Simulation summary

formula & symmetry & case & theory & remark & magnetic moment [μB/atom] & experiment \\
\hline
Al$_6$Rh$_4$ReMn & I4/mmm, No. 139 & - & PBEsol & - & 0.24 & - \\
Co$_2$RuScC & P4/mmm, No. 123 & - & PBEsol+SOC & - & 0.19 & - \\
L12-ordered Pt$_3$Co & - & +3.6% [110]/[001] shear strain & r²SCAN+SOC & doubtful: the cells may be in different spin or electronic states, so their differences needn't come from the stated change & 0.75 & unstrained Co0.25Pt0.75 (Pm-3m): saturation moment per atom = 0.7 μB \\
GaFe$_3$ & Immm, No. 71 & uniaxial strain ∥ [010]: +2% & r2SCAN & - & 1.92 & - \\
MgVO2 & C2/m & +2% uniaxial strain along [100] & HSE06 & - & 0.00 & - \\
CuGdOSe & P4/nmm, No. 129 & uniaxial strain ∥ [100]: +1.5% & r2SCAN & - & 1.75 & - \\
MnCoPtNi & Pmmm & +1.5% biaxial strain in the (001) plane & r2SCAN & - & 1.73 & - \\
PtRh$_2$Co & I$\bar{4}$m2, No. 119 & - & AM05 & - & 0.59 & - \\
Cu2SiO4 & I-42d & - & PBEsol & doubtful: two programs disagree under PBEsol & 0.18 & - \\
SnVS$_2$Se$_2$ & P$\bar{3}$m1, No. 164 & - & HSE06+D3(BJ) & - & 0.17 & - \\
FeRuRhGe & F-43m & - & PBEsol & - & 1.07 & - \\
ordered Fe$_4$CoSn$_{0.5}$Ge$_{0.5}$ & I4/mmm, No. 139 & - & HSEsol & - & 2.23 & - \\